First-principles data

GGA-PBEsol predicts that InGa4P3As2 (R3m) has a cell volume per atom of 22.1 A^3/atom.
When unstrained CuCa2O2Cl2 (I4/mmm) is measured, the volume is 15.99 Å³/atom (diffraction). PET-OMAD-S (machine-learned potential) gives tetragonal CuCa2O2Cl2 (I4/mmm) ((001) plane strained biaxially by +2%) a cell volume per atom of 15.9 A^3/atom.